Computed values

hexagonal MgZr₆Bi₂ in P-62m, (10-10) facet, t_film = 13.5 Å by r2SCAN+SOC -> density of states within about 0.2 eV of the Fermi level 0.939 states/eV per atom
monoclinic Rb₂PdHg₂Cl₈ in C2/m, S-on-Cl substitution (S_Cl) (1-fold site), sublattice concentration 1/16 by HSE06 -> substitution energy 2.0 eV
beta-Mg₂Si by PET-OMat-S (machine-learned potential) -> volume 22 Å³ per atom [expt.: volume 21.34 Å³/atom (diffraction)]
AgIBr2 in C2/m, (100) surface, 7.4 Å film by sX-LDA -> electron affinity 5.1 eV
rhombohedral Ca₂Pd₃Ag in R-3m, Y-on-Ca substitution (Y_Ca), 12.5% Y substitution by optPBE-vdW -> density of states within about 0.4 eV of the Fermi level 0.426 states/eV per atom
cubic Ta₂NbRu in Fm-3m by LDA (remark: doubtful: it includes the strain energy of another functional's geometry) -> formation energy -0.2 eV per atom
trigonal IrCo₄Ag₃ in P3m1, (11-20) facet, t_film = 5.3 Å by r2SCAN+rVV10 -> net magnetic moment 1.1 μB per atom
hexagonal TaMnGe in P-62m, (10-10) facet, t_film = 16.7 Å by PBEsol -> density of states within about 0.2 eV of the Fermi level 0.756 states/eV per atom, spin polarisation near the Fermi level 1.44 %, largest spin moment on one atom 2.660 μB
triclinic Hf₅ZrRuS in P1 by HSE06 -> computed band gap 0.0 eV
Ti2Pt3Cu3 in R32 by PBEsol -> bulk modulus 185 GPa
monoclinic Ca₂RuAg₃O₆ in C2/m, Cd-on-Ag substitution (Cd_Ag) (3-fold site), sublattice concentration 1/9 by HSE06 (remark: not the ground state) -> net spin moment of the cell 8 μB, largest spin moment on one atom 2.167 μB
hexagonal Hf₂TiAl₃ in P6₃/mmc by PBEsol (remark: without LO-TO splitting) -> highest zone-center phonon frequency 465 cm⁻¹